triclinic Pt7Cu4 (P-1, no. 2), neutral v_Pt (site 2 of 4), 33-atom cell, Cu-rich by SevenNet-0 (machine-learned potential) => formation energy 0.87 eV
EuF3 (Pnma), Ti substituting for Eu, 25% Ti by GGA-PBEsol => net μ_spin per cell 19 μB, largest on-site spin moment 6.266 μB
tetragonal V8Sn (101) surface (I4/mmm, no. 139), 5.8 Å film by PET-OMat-S (machine-learned potential) => γ_surf 2.21 J/m^2
tetragonal HgP2 (001) surface (P43212, no. 96), 14.7 Å film by r²SCAN => conduction band minimum below the vacuum level 3.42 eV
orthorhombic YAuSi (Cmc21, no. 36) by TM => volume per atom 20.0 Å^3/atom [experiment: YAuSi (P63mc): volume 20.03 Å³/atom (diffraction)]
monoclinic Mn2CoS3O3 (Cm, no. 8) by HSE (remark: doubtful: it includes the strain energy of another functional's geometry) => mixing energy relative to Mn2CoO6 and Mn2CoS6 in the C2/m structure 157.4 meV/atom
rhombohedral Ga4AlN2P3 (R3m, no. 160) by r2SCAN+SOC => density of states within about 0.4 eV of the Fermi energy 0.049 states/eV per atom
monoclinic CaAg2ZnF8 (010) surface (C2/m, no. 12), 10.3 Å film by vdW-DF3-opt2 => density of states within about 0.2 eV of the Fermi energy 0.508 states/eV per atom